DFT results

Compound, Space group, System, measured, Method, Remark, Electron affinity (EA) [eV]
gallium germanium telluride (GaGeTe), -, "neutral Ge antisite on the Te site in a sheet, calculated in a cell of 24 atoms", -, RPBE, doubtful, 4.40
hexagonal tungsten trioxide, "P6/mmm, hexagonal", "(11-20)-oriented surface, 8.6 Å thin film", WO3 (P21/c): electron affinity = 6.4 eV, PBEsol, "doubtful: the cells may differ in a second way, such as a distortion that only some of them made, so their differences needn't come from the stated change", 6.22
BiGeInSe4, -, 2D sheet, -, optB88-vdW, -, 5.26
Bi2MnTe4, "R-3m, rhombohedral", "2D sheet, number of layers: 2", -, PBE+D3(BJ), -, 4.10
MgTe3Zn2, -, "(100)-oriented film, roughly 11 Å in thickness, a {110} face of the cubic parent, outermost tellurium substituted with selenium", -, PBEsol, -, 3.89
Al2GaInN4, "Cm, monoclinic", "(010)-oriented surface, 6.5 Å thin film", -, r2SCAN, -, 3.75
chalcopyrite silver gallium sulfide, -, "(110)-oriented surface, 8.0 Å thin film", -, LDA, -, 4.51
Janus SSeSn, -, "2D sheet, number of layers: 4", -, PBE+D3, doubtful, 5.06
AlGaN2, "P3m1, trigonal", "(11-20)-oriented surface, 9.4 Å thin film", -, PBEsol, -, 3.55
beta-silicon nitride, -, "(0001)-oriented surface, 4.4 Å thin film", Si3N4 (amorphous): electron affinity = 2 eV, revPBE, -, 4.34
SeTeW, "P6_3mc, hexagonal", "2D sheet, number of layers: 3", -, rev-vdW-DF2, doubtful, 5.25
GeO4Sn, "P2_12_12, orthorhombic", "(010)-oriented surface, 7.7 Å thin film", -, HSE06@PBE, -, 5.92
Y2GaAlN4, Cm, "(010) surface, 5.2 Å film", -, r2SCAN, -, 2.27
magnesium telluride (MgTe), -, "(001)-oriented film, ≈12-Å-thick layer", -, r2SCAN+SOC, -, 4.04
indium antimonide-I, -, "(110)-oriented surface, 11.4 Å thin film", "electron affinity = 4.59 eV (single crystal, (110) face, photoelectric threshold minus gap)", PBE+D2, -, 3.90
GeBiSbS4, R3m, "sheet, 2 layers", -, PBEsol, doubtful, 5.10
LaCuOSe, P4/nmm, "(100) surface, 4.0 Å film", -, vdW-DF-C09, -, 3.02
antimony telluride (Sb2Te3), "Pnma, orthorhombic", "2D sheet, 1 ML", -, PBE+D3(BJ), -, 4.01
beta-indium monoselenide, -, "2D sheet, number of layers: 3", "InSe (layered, R3m): electron affinity = 4.45 eV (few layers)", revPBE+D3, -, 4.51
silicon diselenide (SiSe2), "I-42d, tetragonal", "(110)-oriented surface, 10.6 Å thin film", -, HSE06@PBE, -, 3.91
rhombohedral lanthanum oxyfluoride, "R-3m, rhombohedral", "(0001)-oriented surface, 13.4 Å thin film", -, r2SCAN+rVV10, -, 1.39
GeSi2Sn, "R3m, rhombohedral", "(11-20)-oriented surface, 8.2-Å-thick slab passivated with hydrogen", -, PBEsol, -, 3.54
PbCl2, -, "Te substituting for Cl in a sheet, 12.5% Te", -, HSE06, doubtful, 6.28
InAlSb2, R3m, "(11-20) surface, 6.8 Å film", -, PBEsol, -, 4.70